{"compound": "HfSiC2", "space_group": "P-4m2, No. 115", "system": "ε_biax = -1% in the (001) plane", "method": "PET-MAD-S 1.6 (machine-learned potential)", "volume [Å³ per atom]": 12.8}
{"compound": "MoCu", "space_group": "P4/nmm", "method": "EAM (force field)", "remark": "doubtful: it relaxed to a cell whose proportions differ from the given one's by over 8%", "volume [Å³ per atom]": 14.5}
{"compound": "LaCu2", "space_group": "P6/mmm, No. 191", "system": "under an applied pressure of 7.5 GPa", "observed": "LaCu2 (P6/mmm) at ambient pressure: volume = 20.81 Å³/atom (diffraction)", "method": "PBEsol", "volume [Å³ per atom]": 18.1}
{"compound": "Lu2Si2O7", "space_group": "C2/m, No. 12", "observed": "volume = 12.51 Å³/atom (293 K, diffraction)", "method": "PET-OMAD-S (machine-learned potential)", "volume [Å³ per atom]": 12.7}
{"compound": "ordered ZnS0.5Te0.5", "space_group": "P3m1, No. 156", "method": "LDA", "volume [Å³ per atom]": 22.6}
{"compound": "α-GeTe", "space_group": "R3m, No. 160", "system": "ε_biax = +0.8% in the (0001) plane", "observed": "unstrained GeTe (Fm-3m): volume = 26.81 Å³/atom (diffraction)", "method": "r2SCAN", "volume [Å³ per atom]": 28.1}
{"compound": "Hf2TaC2N", "space_group": "P-3m1", "method": "PBEsol", "volume [Å³ per atom]": 11.5}
{"compound": "CuWMoAl", "space_group": "F-43m, No. 216", "method": "r2SCAN", "volume [Å³ per atom]": 14.6}
{"compound": "VTiC", "space_group": "R3m, No. 160", "method": "rev-vdW-DF2", "volume [Å³ per atom]": 11.9}
{"compound": "CaHgZnTe3", "space_group": "P3m1", "method": "LDA", "volume [Å³ per atom]": 33.4}
{"compound": "α-Ta2C", "space_group": "P-3m1, No. 164", "system": "under an applied pressure of 9 GPa", "observed": "Ta2C (P-3m1) at ambient pressure: volume = 13.77 Å³/atom (293 K, diffraction)", "method": "PBEsol", "volume [Å³ per atom]": 13.2}
{"compound": "Li3Ga2", "space_group": "R-3m, No. 166", "observed": "volume = 15.30 Å³/atom (diffraction)", "method": "PW91", "volume [Å³ per atom]": 15.3}